Formula	Symmetry	Case	Method	Remark	Result	measured
Rb2CuBr3Cl	No. 38	-	MS-B86bl	not the ground state	maximum spin magnetic moment on a single atom 0.489 μ_B	-
Sn7PbO12	No. 1	-	DFT-PBEsol	doubtful	static dielectric constant 23	-
PbHg2ZnTe4	No. 115	-	PET-OMat-S (machine-learned potential)	-	volume 38 A^3/atom	-
thortveitite (Sc2Si2O7)	-	ε_[001] = +0.5%, uniaxial	DFT-r2SCAN	-	static dielectric constant 10	-
VTaC2	No. 166	-	DFT-HSE06	-	theoretical energy gap 0.0 eV	-
Mg2GeO4	No. 227	-	r2SCAN+D3(BJ)-ATM	-	volume 10 A^3/atom	volume = 10.01 Å³/atom (diffraction)
SnGe3Si6	No. 160	-	GFN1-xTB (tight binding)	-	isotropic shear modulus μ (Hill approximation) 30.62 GPa; Hill-averaged Young's modulus 80.74 GPa; C11 112.6 GPa; C12 59.27 GPa; C13 45.45 GPa; C33 143.1 GPa	-
SrGa2	No. 194	-	DFT-HSE06	-	volume 24 A^3/atom	-
Ga2Al2P3As	P3m1	-	DFT-PBEsol	doubtful	static dielectric constant 12	-
RbCdCl3	No. 194	(10-10) in-plane biaxial strain of -1.5%	PET-OMat-S (machine-learned potential)	-	lowest Γ-point phonon frequency excluding acoustic modes (imaginary reported as negative) -28.12 cm⁻¹	-
TaNiGa	No. 107	-	DFT-PBEsol	-	volume 14 A^3/atom	-
Ca2ScRuO6	No. 225	-	HSEsol	not the ground state; without LO-TO splitting	highest Γ-point phonon frequency 916 cm⁻¹	-
HfNb2S6	P-31m	-	DFT (LDA)	-	N(E) within ~0.2 eV of EF 0.472 states/eV per atom	-
KGeO6I	No. 149	-	DFT-HSE06	-	E_form -1.1 eV/atom	-
Nb4Au	C2/m	-	MACE-MPA-0 (machine-learned potential)	-	bulk modulus K 202 GPa	-
In2B3As3Sb2	No. 44	P = 16 GPa	DFT-r2SCAN	-	N(E) within ~0.2 eV of EF 0.334 states/eV per atom	-